Computed values

formula & symmetry & case & method & computed band-gap energy [eV] & observed \\
\hline
intermetallic Pt$_{2}$AgCu$_{5}$ & I4/mmm, No. 139 & - & r²SCAN+SOC & 0.00 & - \\
Ga$_{5}$NP$_{3}$As & R3m, No. 160 & - & hybrid DFT (HSE06) & 0.00 & - \\
intermetallic OsGaTl & I4mm, No. 107 & - & hybrid DFT (HSE06) & 0.00 & - \\
kesterite-type copper zinc tin sulphide & - & - & hybrid DFT (HSE06) & 1.43 & - \\
strontium magnesium palladium germanide SrMgPdGe$_{2}$ & I$\bar{4}$m2, No. 119 & applied [100]–[001] shear of +4.5% & HSE03 & 0.00 & - \\
Rb2PdS2 & Immm & -0.5% uniaxial strain along [100] & DFT-PBEsol & 1.05 & - \\
tantalum zirconium vanadium nitride Ta$_{4}$ZrVN$_{6}$ & P$\bar{6}$, No. 174 & - & DFT (r2SCAN) & 0.00 & - \\
Hg2Zn3S5 & R3m & - & hybrid DFT (HSE06) & 1.56 & - \\
intermetallic RuSn$_{2}$ & I4/mcm, No. 140 & (100) biaxial strain, ε = +0.8% & hybrid DFT (HSE06) & 0.00 & - \\
Cu$_{8}$Se$_{3}$O & F$\bar{4}$3m, No. 216 & - & hybrid DFT (HSE06) & 2.45 & - \\
ZrRhBi & F-43m & -2% biaxial strain in the (001) plane & optB88-vdW & 0.97 & - \\
nickel ditelluride & Pa$\bar{3}$, No. 205 & - & WC & 0.00 & NiTe2 (P-3m1): band gap = 0 eV (a metal, no gap) \\
barium zirconium oxide & R$\bar{3}$c, No. 167 & - & hybrid DFT (HSE06) & 4.75 & BaZrO3 (cubic perovskite, Pm-3m): band gap = 5.33 eV \\
Fr$_{2}$NbOF$_{5}$ & I4mm, No. 107 & - & r²SCAN+rVV10 & 4.98 & - \\
intermetallic Ti$_{2}$FeCoAl$_{8}$ & I4/mmm, No. 139 & using the Mn$_{2}$FeCoAl$_{8}$ cell parameters & DFT-PBEsol & 0.00 & - \\
intermetallic TaNbCo$_{6}$Al$_{4}$ & I4/mmm, No. 139 & (001) biaxial strain, ε = -0.75% & HSEsol & 0.00 & - \\